DFT results

Within rVV10, CeCo3B2 (P6/mmm) is found to have a magnetic moment of 0.00 μB/atom.

Within revPBE, columbite-type NiNb2O6 is found to have a magnetic moment of 0.22 μB/atom.

When CrAs (zincblende, F-43m) is measured, the saturation moment per atom is 1.5 μB (film, 300 K, epitaxial on GaAs(001), field in plane, SQUID magnetometry). Within revPBE, MnP-type CrAs (remark: in its own antiferromagnetic order) is found to have a magnetic moment of 0.00 μB/atom.

ErFeO3 orthoferrite was studied in r2SCAN+D4 (remark: in its own antiferromagnetic order; 4f moments left out), where its magnetic moment equals 0.00 μB/atom.

In experiments on Rh2MnGe (Fm-3m), the saturation moment per atom is 1.155 μB (saturation magnetisation). Heusler Rh2MnGe was studied in r2SCAN meta-GGA, where its magnetic moment equals 1.25 μB/atom.

KEuSiS4 (P21) was studied in HSEsol, where its magnetic moment equals 0.86 μB/atom.

Within r2SCAN meta-GGA, Fe7C3 (Pnma) is found to have a magnetic moment of 1.50 μB/atom.

Within r2SCAN-L, Cu12Sb4S13 (I-43m) is found to have a magnetic moment of 0.00 μB/atom.

rhodochrosite (MnCO3) was studied in SCAN (remark: in its own antiferromagnetic order), where its magnetic moment equals 0.00 μB/atom.

Co1 Cu2 S4 Sn1 (No. 121) was studied in DFT-LDA (remark: in its own antiferromagnetic order), where its magnetic moment equals 0.00 μB/atom.

Co1 O6 Ta2 (No. 136) was studied in r2SCAN0 (remark: in its own antiferromagnetic order), where its magnetic moment equals 0.00 μB/atom.

Within r2SCAN+D3, Mn15Si26 (I-42d) is found to have a magnetic moment of 0.02 μB/atom.